Computed values

## NaCu4(AsO4)3 in C2/c
r2SCAN+U results
volume: 12.1 Å³/atom
lab value: volume = 12.02 Å³/atom (diffraction)

## Rb2TeS4 in C2/m
r2SCAN+rVV10 results
volume: 28.8 Å³/atom

## Cu2Au7 in P-62m
r²SCAN results
volume: 16.4 Å³/atom

## thallium manganese chloride in Pnma
r2SCAN+U+rVV10 results
volume: 24.6 Å³/atom

## Pt8CoCr2 in C2/m
r²SCAN results
volume: 14.7 Å³/atom

## PuAgCsSeS2 in P2_1/m
r2SCAN+rVV10 results
volume: 29.0 Å³/atom

## Ga3ZnIr2Ca2 in Cm
r²SCAN results
volume: 19.3 Å³/atom

## titanium(III) oxide in C2/m
r2SCAN+U results
volume: 11.1 Å³/atom
lab value: Ti2O3 (R-3c): volume = 10.53 Å³/atom (diffraction)

## C24H26N4O4 in P-1
r2SCAN+rVV10 results
volume: 8.8 Å³/atom

## Ba2Fe5Ge4 in P-1
r²SCAN results
volume: 20.6 Å³/atom

## SnAu2Ho2 in P4_2/mnm
r²SCAN results
volume: 22.8 Å³/atom

## C5H6AgNO3 in P21/c
r2SCAN+rVV10 results
volume: 9.1 Å³/atom